compound, symmetry, case, theory, atomic volume [Å³/atom], observed
HfIr3Rh3As4, Amm2, "biaxial ε_∥ = -2%, (100) plane", MACE-MPA-0 (machine-learned potential), 16, -
Co3S4, Fd-3m, "biaxial ε_∥ = +1.5%, (110) plane", PET-MAD-S 1.6 (machine-learned potential), 14, unstrained Co3S4 (Fd-3m): volume 14.91 Å³/atom (diffraction)
BaCaTi2O6, Imm2, -, PBE, 13, -
Pb4SnS3Te2, I4mm, +2% uniaxial deformation along [110], PET-MAD-S 1.6 (machine-learned potential), 30, -
ordered Cd0.5Zn0.5S0.5Se0.5, P3m1, "biaxial ε_∥ = -1%, (0001) plane", PBE, 25, -
TlInAsBr, Fmmm, +3% biaxial strain in the (001) plane, PBE, 32, -
gahnite (ZnAl2O4), -, -, PBE, 10, volume 9.44 Å³/atom (diffraction)
GeSi3, Cm, -, Tersoff (force field), 21, -